Simulation summary

formula; space group; case; method; result; expt.
MgO4Sn3; -; freestanding sheet; r²SCAN; "lattice constant a 5.400 Å; mean distance to the nearest neighbour 2.069 Å; height between the outermost atoms 2.281 Å; mean distance from Sn to its 4 nearest neighbours 2.223 Å"; -
chalcopyrite MgSnAs2; I-42d; -; PBEsol; "lattice constant a 6.087 Å; lattice constant c 11.90 Å"; -
15R-ZnS; R3m; -; PBEsol; "lattice constant a 3.787 Å; lattice constant c 46.48 Å"; a = 3.82, c = 46.8 Å (15R, hexagonal axes)
α-ZrSi; Pnma; -; PBE; "lattice constant a 7.018 Å; lattice constant b 3.804 Å; lattice constant c 5.322 Å; density 5.577 g/cm³; mean distance to the nearest neighbour 2.610 Å; shortest distance between two atoms 2.477 Å"; a = 6.968, b = 3.778, c = 5.291 Å (diffraction, on the paper's own axes), density 5.6 g/cm³
trigonal Cd2S3Zn; P3m1, No. 156; -; PBE; "lattice constant a 4.070 Å; lattice constant c 10.05 Å"; -
orthorhombic Bi3GaIn3Sb; Pmm2, No. 25; -; rev-vdW-DF2; "lattice constant a 4.874 Å; lattice constant b 4.885 Å; lattice constant c 9.729 Å"; -
willemite-II Si3N4; I-43d; Al substituting for Si, 1 in 12; PBEsol; "lattice constant a 6.489 Å; mean distance from the doped site to its 4 nearest neighbours 1.859 Å; change in volume per atom 1.508 %"; -
orthorhombic CuLa2O4; Cmce, No. 64; -; PBE; "lattice constant a 5.336 Å; lattice constant b 13.18 Å; lattice constant c 5.577 Å"; a = 5.351 Å (295 K, powder XRD, on the paper's own axes)